{"compound": "Ag3Sn", "space_group": "No. 139", "method": "r2SCAN+D3(BJ)-ATM", "cell volume per atom [Å³ per atom]": 18.6, "measured": "Ag3Sn (Pmmn): volume 18.49 Å³/atom (diffraction)"}
{"compound": "Nb3N2", "space_group": "R-3c", "system": "(0001) surface, 10.3 Å film", "method": "mBEEF", "computed bandgap energy [eV]": 0.00}